Relaxed structures from a DFT study of interstitial Ti in MoS2 (R3m)

They can include metastable forms and reference structures, such as a clean host or a free molecule. Learned potentials proposed many of the starting structures, and made any amorphous part.

A periodic cell (Mo16S32Ti, charge -2, net moment 2 μB), relaxed in DD-RSH-CAM with forces of up to 0.12 eV/Å left:
49
Lattice="6.3508 -3.6667 -6.1949 0 7.3333 -6.1949 6.3508 3.6667 6.1949" pbc="T T T"
Ti 7.938 4.57 -9.182
S 4.755 6.387 -7.776
S 6.344 -1.826 -7.7
S 4.764 0.922 -7.677
S 6.303 3.641 -7.658
S 3.161 3.66 -7.704
S 1.588 6.43 -7.685
Mo 4.745 -0.912 -6.162
Mo 7.942 -0.879 -6.184
Mo 1.588 4.55 -6.166
Mo 4.717 4.627 -6.161
Mo 11.155 4.623 -6.159
Mo 3.279 7.307 -6.19
Mo 6.228 7.315 -6.166
Mo 9.651 7.316 -6.165
Mo 12.602 7.305 -6.19
Mo 6.418 1.796 -6.15
Mo 9.471 1.798 -6.15
Mo 7.94 4.572 -6.149
S 6.336 -1.82 -4.66
S 1.589 6.425 -4.682
S 7.939 6.447 -4.658
S 4.756 0.928 -4.635
S 7.943 0.893 -4.577
S 3.166 3.663 -4.624
S 6.333 3.671 -4.635
S 9.542 3.67 -4.632
S 4.753 6.393 -4.564
S 11.125 6.392 -4.564
S 4.771 10.052 -1.579
S 7.939 -0.85 -1.456
S 3.186 1.842 -1.506
S 6.359 1.841 -1.502
S 9.522 1.844 -1.5
S 1.591 4.569 -1.544
S 4.766 4.586 -1.484
S 7.939 4.58 -1.524
S 3.223 7.305 -1.463
S 6.362 7.326 -1.507
Mo 4.789 2.753 0.032
Mo 7.94 2.777 0.029
Mo 6.395 5.501 0.034
Mo 9.483 5.505 0.033
S 3.194 1.846 1.534
S 6.369 1.834 1.561
S 9.513 1.836 1.559
S 4.774 4.591 1.561
S 7.94 4.579 1.589
S 6.359 7.329 1.571

A periodic cell (Mo16S32Ti, net moment 2 μB), relaxed in DD-RSH-CAM with forces of up to 0.16 eV/Å left:
49
Lattice="6.3508 -3.6667 -6.1949 0 7.3333 -6.1949 6.3508 3.6667 6.1949" pbc="T T T"
Ti 7.941 4.574 -9.241
S 4.755 0.914 -7.731
S 6.311 3.641 -7.698
S 1.588 6.412 -7.727
Mo 6.362 1.801 -6.19
Mo 4.734 4.615 -6.197
Mo 7.946 4.568 -6.179
S 6.329 -1.821 -4.692
S 4.751 0.919 -4.657
S 7.942 0.908 -4.651
S 3.175 3.659 -4.659
S 6.337 3.666 -4.67
S 9.545 3.663 -4.666
S 1.59 6.406 -4.718
S 7.938 6.427 -4.682
S 4.756 6.415 -4.637
S 11.124 6.413 -4.636
S 4.764 -0.924 -1.578
S 7.939 -0.871 -1.498
S 3.189 1.847 -1.545
S 6.355 1.841 -1.54
S 9.526 1.84 -1.538
S 12.69 1.845 -1.544
S 1.59 4.58 -1.543
S 4.774 4.581 -1.538
S 7.941 4.581 -1.537
S 3.219 7.305 -1.507
S 6.357 7.325 -1.542
S 9.523 7.324 -1.544
Mo 3.237 -0.011 -0.033
Mo 6.288 0.006 -0.002
Mo 9.59 0.002 0
Mo 12.644 -0.01 -0.033
Mo 1.587 2.771 -0.023
Mo 4.795 2.762 -0.005
Mo 7.939 2.754 -0.004
Mo 11.09 2.761 -0.004
Mo 3.17 5.47 0.004
Mo 6.362 5.499 -0.001
Mo 9.52 5.501 0
Mo 7.943 8.213 -0.01
Mo 4.789 8.28 -0.002
S 3.201 1.845 1.501
S 6.363 1.838 1.535
S 9.518 1.837 1.535
S 4.78 4.585 1.538
S 7.941 4.579 1.534
S 6.355 7.326 1.533
S 4.763 2.742 4.619
